DFT results

- Cs2KIrF6 in Fm-3m: DFT-r2SCAN formation energy -2.55 eV/atom
- orthorhombic Ag5CaGa2 in Immm: DFT-r2SCAN mean Bader charge (Ca) 1.42 e, mean Bader charge (Ag) -0.28 e, mean Bader charge (Ga) -0.01 e
- MgZr5Zn6 in Immm: DFT-r2SCAN interband ε2 (3 eV) 14, interband ε2 (5 eV) 6.4
- SmMnO3 in Pnma: r2SCAN+U shear modulus 75.2 GPa, Young's modulus 196 GPa, Poisson ratio 0.30, density 7.12 g/cm³, hydrostatic bulk modulus 159 GPa, universal anisotropy index 0.47; vs lab value: bulk modulus 149 GPa (orthorhombic perovskite, 300 K, synchrotron powder XRD in diamond anvil cell)
- PdAuSe4 in C2/m: DFT-r2SCAN nearest neighbours (Au–Se) 2.51 Å, nearest neighbours (Pd–Se) 2.53 Å
- Ra2CuV2F12 in P1: r2SCAN+U net magnetic moment 0.00 μB/atom
- La2Rh4Bi3 in Cmce: DFT-r2SCAN volume 22.0 Å³/atom
- orthorhombic LaN6Ta4 in Cmcm: DFT-r2SCAN states at the Fermi level 0.19 per eV per atom